Computed values

beta-BeO, substitutional Au impurity at the Be site, 1 in 32
functional: DD-RSH-CAM
remark: doubtful
calculated maximum bandgap in the neighbourhood of the Fermi energy: 4.620 eV
measured: undoped BeO (wurtzite, P63mc): band gap 10.6 eV

KNaNb2O6 (Pm), N substituting for O (site 1 of 6), 1 in 24
functional: PBEsol
remark: doubtful
calculated maximum bandgap in the neighbourhood of the Fermi energy: 1.022 eV

Rb2CdSn (Cmcm), neutral native Rb interstitial, 32-atom cell
functional: PBEsol
calculated maximum bandgap in the neighbourhood of the Fermi energy: 0.204 eV
calculated HOMO-LUMO energy gap ΔEHL: 0.000 eV

PtS (P42/m), Co substituting for Pt (site 3 of 3), 12.5% Co
functional: HSE06
calculated maximum bandgap in the neighbourhood of the Fermi energy: 1.069 eV
calculated HOMO-LUMO energy gap ΔEHL: 1.069 eV
total spin magnetic moment of the cell: 1 μ_B
highest spin magnetic moment among all atomic sites: 1.106 μ_B
measured: undoped PtS (tetragonal, B17, P42/mmc): optical gap 0.8 eV (polycrystal)

cubic Hf3N4, substitutional Pd impurity at the Hf site, 1 in 12
functional: HSE06
calculated maximum bandgap in the neighbourhood of the Fermi energy: 0.540 eV
calculated HOMO-LUMO energy gap ΔEHL: 0.000 eV
measured: undoped Hf3N4 (I-43d): band gap 1.8 eV (at an unstated temperature, by x-ray absorption and emission)

CaMoSiO5 (C2/c), neutral Ca vacancy, 32-atom cell
functional: HSE06
calculated maximum bandgap in the neighbourhood of the Fermi energy: 1.805 eV
calculated HOMO-LUMO energy gap ΔEHL: 0.549 eV
highest spin magnetic moment among all atomic sites: 0.970 μ_B

geikielite (MgTiO3) (R-3)
functional: HSE03
calculated maximum bandgap in the neighbourhood of the Fermi energy: 5.099 eV
calculated HOMO-LUMO energy gap ΔEHL: 5.099 eV
measured: band gap 3.7 eV (geikielite)

Sn2PtSe6 (P-31m), substitutional Br impurity at the Se site, 1 in 18
functional: HLE16
calculated maximum bandgap in the neighbourhood of the Fermi energy: 0.894 eV
calculated HOMO-LUMO energy gap ΔEHL: 0.000 eV

GeBi4Te7 (P-3m1), substitutional Mo impurity at the Ge site, 1 in 4
functional: HSE06
remark: doubtful: the moment doesn't fit the electron count, so bands are partly filled on this k-mesh
calculated maximum bandgap in the neighbourhood of the Fermi energy: 0.932 eV
calculated HOMO-LUMO energy gap ΔEHL: 0.000 eV
total spin magnetic moment of the cell: 3 μ_B
highest spin magnetic moment among all atomic sites: 2.580 μ_B
measured: undoped GeBi4Te7 (P-3m1): band gap 0.21 eV (powder, temperature dependence of resistivity in the intrinsic region)

CdO (R3m)
functional: HSE06
calculated maximum bandgap in the neighbourhood of the Fermi energy: 1.070 eV
calculated HOMO-LUMO energy gap ΔEHL: 1.070 eV
measured: CdO (Fm-3m): optical gap 2.5 eV

AgInTe2 (I-42d), substitutional Hf impurity at the In site, 1 in 8
functional: HSE12s
remark: doubtful: the moment doesn't fit the electron count, so bands are partly filled on this k-mesh
calculated maximum bandgap in the neighbourhood of the Fermi energy: 1.236 eV
calculated HOMO-LUMO energy gap ΔEHL: 0.000 eV
total spin magnetic moment of the cell: 0.751 μ_B
highest spin magnetic moment among all atomic sites: 0.364 μ_B
measured: undoped AgInTe2 (I-42d): band gap 0.95 eV (300 K, thermal gap)

pyrite-type SiN2, substitutional Tl impurity at the Si site, 1 in 16
functional: r2SCAN
calculated maximum bandgap in the neighbourhood of the Fermi energy: 4.492 eV
calculated HOMO-LUMO energy gap ΔEHL: 0.000 eV

Al4TiGeO10 (Amm2), substitutional Si impurity at the Al site (site 2 of 2), 12.5% Si
functional: PBEsol
calculated maximum bandgap in the neighbourhood of the Fermi energy: 3.543 eV
calculated HOMO-LUMO energy gap ΔEHL: 0.000 eV

Li5AlS4 (P2_1/m), neutral native Al interstitial, 40-atom cell
functional: PBEsol
remark: doubtful
calculated maximum bandgap in the neighbourhood of the Fermi energy: 1.469 eV

Te4O9 (R-3), Pd substituting for Te (6-fold site), 1 in 8
functional: SOGGA11
remark: doubtful: the moment doesn't fit the electron count, so bands are partly filled on this k-mesh
calculated maximum bandgap in the neighbourhood of the Fermi energy: 1.746 eV
calculated HOMO-LUMO energy gap ΔEHL: 0.000 eV

CaAgAsO4 (I-4), substitutional K impurity at the Ca site, 1 in 4
functional: HSE06
calculated maximum bandgap in the neighbourhood of the Fermi energy: 2.014 eV
calculated HOMO-LUMO energy gap ΔEHL: 1.230 eV
total spin magnetic moment of the cell: 1 μ_B
highest spin magnetic moment among all atomic sites: 0.512 μ_B

CaGe2O5 (Pbam)
functional: HSE06
calculated maximum bandgap in the neighbourhood of the Fermi energy: 4.889 eV
calculated HOMO-LUMO energy gap ΔEHL: 4.889 eV

BaCuP2O7 (P-1), substitutional K impurity at the Ba site, 1 in 4
functional: r2SCAN+D4
calculated maximum bandgap in the neighbourhood of the Fermi energy: 3.432 eV
calculated HOMO-LUMO energy gap ΔEHL: 0.000 eV

TiPtS2Se2 (Pm)
functional: MS-PBEl
calculated maximum bandgap in the neighbourhood of the Fermi energy: 0.688 eV
calculated HOMO-LUMO energy gap ΔEHL: 0.688 eV

Mg6CoNiO8 (P4/mmm)
functional: r2SCAN
calculated maximum bandgap in the neighbourhood of the Fermi energy: 0.531 eV
calculated HOMO-LUMO energy gap ΔEHL: 0.531 eV

KRhTe2 (R-3m), neutral Te-on-Rh antisite, 28-atom cell
functional: PBEsol
calculated maximum bandgap in the neighbourhood of the Fermi energy: 0.507 eV
calculated HOMO-LUMO energy gap ΔEHL: 0.000 eV

Y3MnAlPS6 (P1), middle pair
functional: GW (G0W0 from HSE06)
remark: not the ground state
calculated maximum bandgap in the neighbourhood of the Fermi energy: 1.066 eV
calculated HOMO-LUMO energy gap ΔEHL: 1.066 eV

FrBrCl3 (P1)
functional: r2SCANh
calculated maximum bandgap in the neighbourhood of the Fermi energy: 3.466 eV
calculated HOMO-LUMO energy gap ΔEHL: 3.466 eV

Mg3CdSe4 (P-43m), Sb substituting for Se, 1 in 16
functional: r2SCAN+rVV10
calculated maximum bandgap in the neighbourhood of the Fermi energy: 1.194 eV
calculated HOMO-LUMO energy gap ΔEHL: 0.406 eV

Mg6CdZnO8 (Cmmm), neutral O vacancy (next to 2 Cd, 2 Mg and 2 Zn), 32-atom cell
functional: LDA
calculated maximum bandgap in the neighbourhood of the Fermi energy: 1.440 eV
calculated HOMO-LUMO energy gap ΔEHL: 1.440 eV

CN (Pnnm), substitutional Ni impurity at the N site, 1 in 24
functional: r2SCAN+rVV10
calculated maximum bandgap in the neighbourhood of the Fermi energy: 1.340 eV
calculated HOMO-LUMO energy gap ΔEHL: 1.340 eV

InGa2AlSe4 (P3m1), neutral Al-on-Se antisite (site 3 of 8), 48-atom cell
functional: HSE06+D3(BJ)
remark: doubtful: the k-mesh, or the interpolation on it, may be too coarse
calculated maximum bandgap in the neighbourhood of the Fermi energy: 0.502 eV
total spin magnetic moment of the cell: 0.000 μ_B
highest spin magnetic moment among all atomic sites: 0.000 μ_B

In4Ga3N7 (Cm)
functional: HSE06
calculated maximum bandgap in the neighbourhood of the Fermi energy: 1.040 eV
calculated HOMO-LUMO energy gap ΔEHL: 1.040 eV

BiSb3Se4Te2 (Cm), substitutional S impurity at the Se site (site 2 of 4), 1 in 12
functional: r2SCAN+D3(BJ)
calculated maximum bandgap in the neighbourhood of the Fermi energy: 0.644 eV
calculated HOMO-LUMO energy gap ΔEHL: 0.644 eV

tetragonal WO3 (P4/nmm)
functional: LDA
calculated maximum bandgap in the neighbourhood of the Fermi energy: 0.384 eV
calculated HOMO-LUMO energy gap ΔEHL: 0.384 eV
measured: WO3 (phase not stated): band gap 2.8 eV (orthorhombic)

CdZn7S8 (Pm), substitutional In impurity at the Zn site (site 4 of 7), 1 in 14
functional: r2SCAN+SOC
calculated maximum bandgap in the neighbourhood of the Fermi energy: 1.814 eV
calculated HOMO-LUMO energy gap ΔEHL: 0.000 eV

In3Al3P5Sb (Cm)
functional: r2SCAN
calculated maximum bandgap in the neighbourhood of the Fermi energy: 1.197 eV
calculated HOMO-LUMO energy gap ΔEHL: 1.197 eV